Calculations on a nanosheet of 1T-vanadium ditelluride (number of layers: 5) with PBE+D3(BJ) yield a work function of 4.60 eV. In the lab, VTe2 (P-3m1) shows a work function of 4.7 eV (film, 1 layer, (001) face, 300 K, synchrotron photoemission).

With GW (G0W0@PBE), we obtain for NaLiH2 [P4/mmm] a theoretical band gap of 5.62 eV.